Calculated properties

crystal  space group  functional  mean atomic volume [Å³ per atom]  experiment
Ta2WOs  F-43m  DFT-PBE  16.5  -
Zr2V3Sb  P63/mmc  DFT-PBE  18.0  -
EuAu2Ge2  I4/mmm  DFT-r2SCAN  20.8  -
Ce3B14  Cmmm  DFT-PBE  10.6  -
NbSe2ICl  P-1  r2SCAN+rVV10  26.8  -
SrMnRuGe2  P4/nmm  DFT-r2SCAN  19.7  -
BaBe5P4  I-4m2  DFT-r2SCAN  15.6  -
DyMoB4  Pbam  DFT-r2SCAN  10.6  -
AgMnBr4  Fdd2  r2SCAN+U  28.0  -
ZrIBr2  Pmmn  r2SCAN+rVV10  33.7  -
CdSeO4  Cmcm  r2SCAN+rVV10  13.9  -
Li2Cu2HfS4  Pma2  DFT-PBE  20.6  -
Rb3Cu3As2  R-3m  DFT-HSE06  28.0  -
Sc2Pt  Pnma  DFT-r2SCAN  20.4  volume = 20.24 Å³/atom (diffraction)
DyPdSn  Pnma  DFT-PBE  22.3  volume = 21.63 Å³/atom (diffraction)
RaBaTe2  R-3m  r2SCAN+rVV10  45.0  -